C6H4N2S4 (P21/c): theory against experiment

Volume. Calculations give 12.9 Å³/atom with rVV10 and 13.36 Å³/atom with r2SCAN+rVV10. In the lab it is 14.06 Å³/atom (291 K, diffraction).